Calculated properties

| Formula | Symmetry | System | Functional | Remark | Result | lab value |
|---|---|---|---|---|---|---|
| FeAsS | P21/c | (010) surface, 8.4 Å film | r2SCAN+rVV10 | doubtful | workfunction 4.81 eV | - |
| ZrSnS2TeSe | - | 2D form | HSE03 | doubtful: the step to a band edge, which was taken from another method's bands, may not hold here | theoretical band gap 0.00 eV | - |
| calcium magnesium carbide CaMgC4 | Cm | (010) slab, d_slab = 5.5 Å | PBEsol+D3 | - | ionization energy 5.92 eV | - |
| Ni2AuAg | C2/m | (010) surface, 8.3 Å film | DFT (PBE) | - | density of states within about 0.2 eV of the Fermi energy 1.131 states/eV per atom; spin polarization near EF -65.30 %; highest spin moment of any atom 0.649 Bohr magnetons | - |
| titanium molybdenum silicide TiMoSi2 | Pmn2_1 | neutral missing Si atom (v_Si) (next to 3 Mo, 2 Si and 4 Ti), 32-atom cell, chemical potentials of the pure elements | PET-OMAD-S (machine-learned potential) | - | formation energy E_f 2.15 eV | - |
| AlBCO | P3m1 | 2D form, 5-layer stack | rev-vdW-DF2 | doubtful | workfunction 3.14 eV | - |
| ordered Zr0.5Ti0.5O2 (001) | P2/c | d_slab = 10.2 Å | vdW-DF-cx | - | theoretical band gap 2.29 eV | bulk Zr0.5Ti0.5O2 (alloy, Pbcn): band gap 3.65 eV (diffuse reflectance at room temperature) |
| alpha-PbF2 (001) | Pnma | d_slab = 7.6 Å | DFT (PBEsol) | - | γ_surf 0.20 J/m^2 | - |
| SiO2 | R32 | - | MACE-MPA-0 (machine-learned potential) | - | cell volume per atom 16.4 Å³/atom | SiO2 (P3121): volume 12.58 Å³/atom (diffraction) |
| ordered PbS0.5Se0.5 (100) | P4/nmm | d_slab = 8.6 Å | DFT (r2SCAN) | - | nearest-neighbor distance averaged over all atoms 2.796 Å; vertical distance between the film's topmost and bottommost nuclei 6.557 Å; minimum interatomic distance 2.746 Å | - |
| epsilon-TiH2 | - | - | LDA (VWN) | - | density of states within about 0.2 eV of the Fermi energy 0.431 states/eV per atom | - |
| Pb2Sn4Se3Te3 | P2/m | - | SevenNet-0 (machine-learned potential) | - | formation energy -0.42 eV per atom | - |
| lithium fluoride LiF | - | (001) slab, d_slab = 9.8 Å | DFT-LDA | - | γ_surf 0.49 J/m^2 | LiF (Fm-3m): surface energy 0.34 J/m² (experimental) |
| thallium aluminum indium selenide Tl2AlInSe4 | I-42m | - | rev-vdW-DF2 | - | theoretical direct band gap 0.610 eV | - |
| ordered InP0.75As0.25 | I2_12_12_1 | - | PET-MAD-S 1.6+D3(BJ) (machine-learned potential) | - | G_VRH 28.21 GPa; Young's modulus (Voigt–Reuss–Hill average) 73.83 GPa | - |
| ZrSeTe | P3m1 | sheet, 4 layers | optB86b-vdW | - | density of states within about 0.2 eV of the Fermi energy 0.256 states/eV per atom | - |
| ordered InSe0.75S0.25 | P3m1 | neutral missing In atom (v_In) (site 1 of 4), 32-atom cell, chemical potentials of the pure elements | PBE+D3(BJ) | - | formation energy E_f 2.79 eV | - |
| titanium oxide TiO2 | P3_221 | (10-11) slab, d_slab = 7.8 Å | hybrid DFT (HSE06) | - | theoretical direct band gap 5.207 eV | bulk TiO2 (anatase, I41/amd): smallest direct gap 3.5 eV |
| ordered WS1.5Te0.5 | Pmn2_1 | 2D form, 2-layer stack | PBE+D3(BJ) | doubtful | ionization energy 3.95 eV | - |
| La-Ga compound LaGa2 | - | (11-20)-oriented slab, ~8 Å thick, outermost Ga replaced by Ge | DFT (PBEsol) | - | nearest-neighbor distance averaged over all atoms 2.738 Å; out-of-plane distance between the outermost atoms 6.519 Å; nearest-neighbor distance between a substituted site and the rest of the film 2.489 Å | - |
| alpha-SnO | P4/nmm | neutral H interstitial, under -0.75% of biaxial strain in the (001) plane, 32-atom cell | rVV10 | - | density of states within about 0.4 eV of the Fermi energy 0.075 states/eV per atom | - |
| chalcopyrite LiInTe2 | I-42d | neutral missing Li atom (v_Li), 32-atom cell, chemical potentials of the pure elements | vdW-DF-C09 | doubtful: it includes the strain energy of another functional's geometry | formation energy E_f 2.59 eV | - |
| lithium tantalum niobium oxide Li2TaNbO6 | Amm2 | - | MACE-MPA-0 (machine-learned potential) | - | formation energy -2.62 eV per atom | - |
| ordered Sc0.6In0.4N (110) | I4/mmm | d_slab = 6.9 Å | DFT (r2SCAN) | doubtful: it includes the strain energy of another functional's geometry | γ_surf 1.19 J/m^2 | - |